DFT-HSE06 predicts that LiHgB3O6 (C2/m) has a formation energy of -2.1 eV per atom. r²SCAN+rVV10 predicts that CaHF (F-43m) has a formation energy of -2.5 eV per atom. DFT-r2SCAN predicts that IrCaRbH$_6$ (F$\bar{4}$3m) has a formation energy of -0.5 eV per atom. G0W0@r²SCAN (with r²SCAN's spin-orbit coupling added) predicts that SbSeBr (antimony selenide bromide) (P3m1) has a computed least direct gap by G0W0 with spin-orbit coupling of 1.36 eV and a computed excess of the least direct gap over the band gap by G0W0 with spin-orbit coupling of 0.03 eV. r²SCAN+rVV10 gives ScRhGe (Pnma) a density of 7.40 g/cm³, an energy above competing phases of 5 meV/atom, a cohesive energy of 5.76 eV/atom and a states at Fermi level of 0.34 per eV per atom. r²SCAN+rVV10 gives SnCaK$_2$Cl$_6$ (Fm$\bar{3}$m) a magnetic moment of 0.0 μB per atom. Boltzmann equation in r²SCAN gives BeCu$_2$SiS$_4$ (I$\bar{4}$) (temperature: 300) a mean lattice thermal conductivity in r2SCAN at 300 K of 8 W/(m K), a lattice thermal conductivity in its worst direction at 300 K by the Boltzmann equation in r2SCAN of 7.91 W/(m K), a ratio of the best direction's lattice thermal conductivity to the worst's at 300 K by the Boltzmann equation in r2SCAN of 1.04, a mean width of the phonons, as a share of their frequency, at 300 K by the Boltzmann equation in r2SCAN of 1.9 % and a share of the lattice thermal conductivity that is tunnelling between modes at 300 K by the Boltzmann equation in r2SCAN of 2 %. DFT-PBEsol predicts that Be$_2$Sc$_3$Si$_2$As (R$\bar{3}$m) has a phonon-limited resistivity at 300 K of 17 μΩ cm. r²SCAN+rVV10, averaged at 300 K gives AlYS$_3$ (Ama2) a mean hole mass of 1.85 mₑ. DFT-r2SCAN gives Ni$_2$H (R3m) a largest atomic moment of 0.70 μB, a magnetisation of 0.00 T, a size of the spin polarisation at Fermi level of 0.0 % and a lead of parallel spins over the best other order of -6 meV per magnetic atom. r²SCAN+rVV10 predicts that LiHF$_2$ (lithium hydrogen fluoride) (R$\bar{3}$m) has a formation energy of -2.5 eV per atom. Experiment gives it a formation enthalpy of -225.22 kcal/mol (298 K). r²SCAN, of the electrons alone, at long wavelengths predicts that Zn$_2$RbCl$_5$ (P31m) has a birefringence of 0.017 and a refractive index of 1.673. DFT-r2SCAN predicts that Ca3Pt (Cmcm) (wavelength: 633, thickness: 10) has a mean absorption of a small sphere in water from 700 to 1350 nm of 6.7 μm² per μm³ and a mean ε2 of the transitions between bands from 800 to 2500 nm of 33.6. an optimally tuned hybrid with spin-orbit coupling gives SrZnSi2O6 (C2/c) a computed band gap of 7.8 eV. r²SCAN+rVV10 gives CrBaS$_2$Br (P4/mmm) a magnetic moment of 0.0 μB per atom. DFT-PBEsol predicts that CuSe$_2$ (copper diselenide) (R$\bar{3}$m) has a phonon-limited resistivity at 300 K of 24 μΩ cm. linear response in PBEsol predicts that Nb$_3$Zr (P4/nmm) has an electron-phonon coupling λ of 1.71. Experimentally, Nb3Zr (alloy, Im-3m) has an electron–phonon coupling constant of 1.3 (proximity electron tunnelling spectroscopy). r²SCAN+rVV10 predicts that HgNa$_2$F$_2$ (I4/mmm) has a density of 5.80 g/cm³, an energy above competing phases of 124 meV/atom, a cohesive energy of 3.22 eV/atom and a states at Fermi level of 0.05 per eV per atom. DFT-r2SCAN predicts that PaBiO$_4$ (I4$_1$/amd) has a formation energy of -2.8 eV per atom. DFT-r2SCAN predicts that Ni$_2$Ac (I4$_1$/amd) has a volume of 20 Å³ per atom. DD-r²SCANH with spin-orbit coupling gives CsAuI$_4$O$_{12}$ (C2) an excess of the least direct gap over the band gap by DD-r2SCANH of 0.11 eV. DFT-r2SCAN predicts that Na$_3$PO$_4$ (sodium orthophosphate) (Pnma) has a density of 2.80 g/cm³, an energy above competing phases of 27 meV/atom and a cohesive energy of 4.59 eV/atom. Experimentally, Na3PO4 (P-421c) has a cohesive energy of 3550.7 kJ/mol (298 K). DFT-r2SCAN predicts that SnPt$_2$Sb (P$\bar{6}$m2) has a density of 12.74 g/cm³, an energy above competing phases of -1 meV/atom, a cohesive energy of 4.82 eV/atom and a states at Fermi level of 0.36 per eV per atom. DFT-r2SCAN gives TlSr$_3$As$_3$ (Cm) a magnetic moment of 0.0 μB per atom.